Benchmark for C2H10Cl2N2 (P21/c)

Volume
- calculated, r2SCAN+rVV10: 9.13 Å³/atom
- lab: 9.33 Å³/atom (100 K, diffraction)